Simulation summary

[the study of a defect in DD-RSH-CAM (with r2SCAN+rVV10's lattice and size correction)] Ag2GeHgS3Te in Cm, germanium on the tellurium site (GeTe): defect's acceptor level by DD-RSH-CAM, above the valence-band top = 0.92 eV, defect's deepest level by DD-RSH-CAM, from the nearer band edge = 0.15 eV
[HSEsol] sodalite-type Al6Ca4O13: volume = 14.5 Å³/atom [measured: volume = 15.12 Å³/atom (diffraction)]
[r2SCAN] NiRhSr2 in R3m (remark: the magnetic order is undecided): magnetic moment = 0.00 μB/atom
[r2SCAN] Mg2Rh3Zn in Cmmm: shear modulus = 71 GPa, Young's modulus = 183 GPa